DFT-r2SCAN run on ZrGe11N16 in Pm, monoclinic, (100) slab (remark: may be polar) finished: surface formation energy = 1.7 J m-2
DFT-r2SCAN run on AlSbB2O6 in C2, monoclinic, (001) slab finished: surface formation energy = 0.9 J m-2
DFT-r2SCAN run on Ni6MnHf in P63/mmc, hexagonal finished: crystallographic density D_x = 10.17 g/cm³, E_compound − E_competing phases = 82 meV atom⁻¹, cohesive energy per atom = 4.96 eV atom⁻¹, N(E_F) = 0.45 per eV per atom
DFT-r2SCAN run on Sn8HfPb7Te16 in P1, triclinic, (101) slab finished: surface formation energy = 0.2 J m-2
BEEF-vdW, on RPBE's structures run on Cu3Au-type Cu3Pt, (111) slab finished: energy of adsorption E_ad of sulfur at the BEEF-vdW level = -1.08 eV
DFT-r2SCAN run on Cd3Ca in Pnma, orthorhombic finished: formation energy = -0.3 eV atom⁻¹ [lab value: Cd3Ca (phase not stated): formation enthalpy = -0.325 eV/atom (298 K)]
DFT-r2SCAN run on BaBi2O6 in P-31m finished: elongation ratio of the Wulff shape = 1, flatness of the equilibrium crystal habit = 1.23, Wulff area ratio A_{hkl}/A_total for the dominant form = 77 %, area-weighted mean surface energy from the Wulff construction = 0.73 J m-2, energy of formation of a 5 nm nanocrystal = -1.395 eV atom⁻¹, particle sphericity from the Wulff construction = 0.93
DFT-r2SCAN run on Zn4OsMo in F-43m, cubic finished: net spin moment = 0.0 Bohr magnetons per atom
DFT-r2SCAN run on Cu3Au-type Pt3Mg finished: average volume per atom = 15 A^3/atom [lab value: Pt3Mg (P4/mmm): volume = 14.00 Å³/atom (diffraction)]
r²SCAN+rVV10, with faces that a learned potential relaxed and DFT didn't run on ScCrGe2 in Pbam finished: 5 nm particle formation energy from slabs optimized with a machine learning potential rather than DFT = -0.313 eV atom⁻¹
DFT-r2SCAN run on Ag5RbSe3 in P4/nbm, tetragonal finished: modulus of rigidity = 11 GPa, Young's modulus E = 31 GPa
DFT-HSE06 run on NdP3O9 in C2221, orthorhombic (remark: 4f levels left out) finished: computed band gap = 7.5 eV